Calculated properties

| compound | space group | case | functional | calculated energy gap [eV] | experiment |
|---|---|---|---|---|---|
| IrPtCo3Al5 | P4mm, No. 99 | - | hybrid DFT (HSE06) | 0.00 | - |
| Sn3Ti2SSe9 | P3m1, No. 156 | on the lattice of Sn3Zr2SSe9 | hybrid DFT (HSE06) | 0.83 | - |
| strontium astatide | P-3m1, No. 164 | - | DD-RSH-CAM | 4.73 | - |
| CsLaCdCl6 | P312, No. 149 | - | MS2 | 4.63 | - |
| HfSnPtSe6 | R3 | at 3 GPa | HSE06+D3 | 1.00 | - |
| bcc molybdenum | - | +2.4% uniaxial strain along [001], other dimensions held | hybrid DFT (HSE06) | 0.00 | unstrained Mo (Im-3m): band gap = 0 eV (a metal, no gap) |
| SiGe | I-4m2, No. 119 | - | WC | 0.00 | Si0.5Ge0.5 (alloy, amorphous): optical gap = 1.45 eV (film, hydrogenated a-Si,Ge:H, about 50 at.% Ge, glow discharge, Tauc plot) |
| Pd3Ni3Ag2AuGa6 | R3, No. 146 | - | hybrid DFT (HSE06) | 0.00 | - |
| Mo4Co3Ni3 | P3m1, No. 156 | - | DFT-PBEsol | 0.00 | - |
| Sn2C3Si3 | Amm2, No. 38 | - | hybrid DFT (HSE06) | 0.00 | - |
| C6H5ClN2O2 | Pc, No. 7 | - | HSE06+D3(BJ) | 2.24 | - |
| HfSnS2Se2 | P2/m, No. 10 | - | vdW-DF2 | 0.00 | - |